Calculated properties

compound & space group & system & functional & result & experiment \\
\hline
tetragonal zircon BiVO$_4$ & - & (310) slab & DFT (r2SCAN) & E$_{surf}$ 0.46 J/m² & - \\
AsBrF2 & Pca21 & - & hybrid DFT (HSE06) & theoretical band gap E$_g$ 5.31 eV & - \\
titanium nitride (Ti$_3$N) & R$\bar{3}$c & - & DFT (r2SCAN) & spin polarization of the current (negative for minority spin) 0.00 %; smallest principal value of the plasma frequency tensor 2.40 eV; largest principal value of the plasma frequency tensor 3.35 eV; ρλ product 15.5 10⁻¹⁶ Ω m²; minimum ρλ over the transport axes 11.0 10⁻¹⁶ Ω m²; resistivity times electron mean free path along the axis where the product is largest 19.5 10⁻¹⁶ Ω m² & - \\
Be$_2$SiC$_2$ & P4$_2$/nmc & - & DFT (r2SCAN) & shear modulus 204 GPa; Young's modulus 456 GPa & - \\
ScMo$_2$C$_2$H & P$\bar{3}$m1 & - & DFT (r2SCAN) & shear modulus 153 GPa; Young's modulus 382 GPa & - \\
LaWN3 & R3c & - & hybrid DFT (HSE06) & theoretical smallest direct gap 2.27 eV & smallest direct gap 2.2 eV (powder) \\
neodymium copper antimonide (NdCuSb$_2$) & P4/nmm & (112) slab & DFT (r2SCAN) & E$_{surf}$ 0.81 J/m² & - \\
indium vanadium telluride (In$_2$VTe$_4$) & P$\bar{3}$m1 & - & r2SCAN+rVV10 & mean atomic volume 33.0 A^3/atom & - \\